DFT results

AlGa2N3 (P3m1) was studied in PBE, where its calculated minimum direct band gap equals 2.186 eV. Experiment gives AlGa2N3 (alloy, P63mc) a band gap of 4.09 eV (film, photoluminescence peak).
Within PBE0@PBE, W4S3Se4Te (Cm) (ε = +1.6% along [010], all other strain components zero) is found to have a calculated minimum direct band gap of 2.275 eV.
Within PBE+D3(BJ), AlB5N3As3 (C2) is found to have a calculated minimum direct band gap of 1.514 eV.
tin monosulfide (Fm-3m) (lattice fixed to that of SnSe) was studied in r2SCAN+SOC (remark: doubtful: the gap is so narrow that the bands may be crossed or inverted), where its calculated minimum direct band gap equals 0.062 eV. In the lab, unstrained SnS (orthorhombic alpha, Pnma) shows a smallest direct gap of 1.5 eV.
tetragonal barium titanate (uniaxial strain ε = -2.4% along [110]) was studied in HSEsol, where its calculated minimum direct band gap equals 3.658 eV. In experiments on unstrained BaTiO3 (tetragonal, P4mm), the smallest direct gap is 3.13 eV (single crystal, 298 K, from k^2 extrapolation, optical absorption edge).
Within PBEsol, Hf3ZrO8 (Amm2) ((100) biaxial strain, ε = -0.8%) is found to have a calculated minimum direct band gap of 4.454 eV.
HgGaS2Cl (P2/m) (lattice fixed to that of CdGaS2Cl) was studied in PBE0@PBE, where its calculated minimum direct band gap equals 1.798 eV.
Within B3PW91, zinc-blende aluminum arsenide (F-43m) (under an applied pressure of 1 GPa) is found to have a calculated minimum direct band gap of 3.409 eV. In the lab, AlAs (cubic, F-43m) at ambient pressure shows a smallest direct gap of 2.95 eV.
Within HSE06, Cd2SnGeO6 (R3) is found to have a calculated minimum direct band gap of 2.770 eV.
WMoO6 (Amm2) was studied in GLLB-SC, where its calculated minimum direct band gap equals 3.018 eV.
SnSiO4 (P2) was studied in PW91, where its calculated minimum direct band gap equals 2.252 eV.
niobium pentoxide (Pmm2) was studied in PBE0@PBE, where its calculated minimum direct band gap equals 4.668 eV. When Nb2O5 (orthorhombic T-phase, Pbam) is measured, the band gap is 3.42 eV (powder, UV-vis spectroscopy).